Computed values

Calculations on Sn₅C₄Ge (R3m) with rev-vdW-DF2 yield a V/N of 18.4 Å^3/atom.

Calculations on SnPtSe4 (P-3m1) with PBE+D3(BJ) yield a V/N of 22.5 Å^3/atom.

Calculations on MnCo₃ (P4/mmm) (-1% isotropic strain within the (001) plane) with DFT-PBE yield a V/N of 11.5 Å^3/atom.

Calculations on MgNiZn (Imma) (6 GPa) with DFT (LDA) yield a V/N of 13.0 Å^3/atom.

Calculations on MnCoSn₂O₆ (R3) (-3% isotropic strain within the (0001) plane) with CHGNet 0.3.0 (machine-learned potential) (remark: not the ground state) yield a V/N of 11.7 Å^3/atom.

With PET-OMat-S (machine-learned potential), we obtain for Mg₃Cd₄SeTe₆ (Cm) (-2% isotropic strain within the (001) plane) a V/N of 33.9 Å^3/atom.

Calculations on S (P3₂21) with DFT-PBEsol yield a V/N of 24.6 Å^3/atom. When S (Fddd) is measured, the volume is 25.76 Å³/atom (298 K, diffraction).

With EAM (force field), we obtain for CoAgAl (P3m1) (+0.8% biaxial strain in the (0001) plane) a V/N of 15.1 Å^3/atom.

With CHGNet 0.3.0 (machine-learned potential), we obtain for delta-TaN (Fm3̄m) a V/N of 10.8 Å^3/atom. Experiment gives TaN (P6/mmm) a volume of 11.31 Å³/atom (diffraction).

Calculations on Y2Tl5In (I4/mmm) with MACE-MPA-0 (machine-learned potential) yield a V/N of 26.9 Å^3/atom.

Calculations on SrCd₂P₂ (P3̄m1) (6 GPa) with PET-OMat-S (machine-learned potential) yield a V/N of 22.2 Å^3/atom.

With PET-MAD-S 1.6 (machine-learned potential), we obtain for tetragonal PbTiO₃ (P4mm) (-1% strain applied along the [001] axis) a V/N of 13.0 Å^3/atom. When unstrained PbTiO3 (P4mm) is measured, the volume is 12.66 Å³/atom (90 K, diffraction).

Calculations on Sr₂SnS₄ (Ama2) (-2% strain applied along the [100] axis) with DFT-PBEsol yield a V/N of 26.1 Å^3/atom. In the lab, unstrained Sr2SnS4 (Ama2) shows a volume of 26.61 Å³/atom (diffraction).

Calculations on cubic perovskite CaMoO3 (Pm-3m) with PBEsol+U yield a V/N of 12.1 Å^3/atom. In the lab, CaMoO3 (Pnma) shows a volume of 11.84 Å³/atom (diffraction).

With DFT (LDA), we obtain for orthorhombic MgGeN2 (Pna21) a V/N of 11.5 Å^3/atom.

Calculations on FeMnSSe (R3m) (+2.4% isotropic strain within the (101̄0) plane) with DFT-PBEsol yield a V/N of 14.7 Å^3/atom.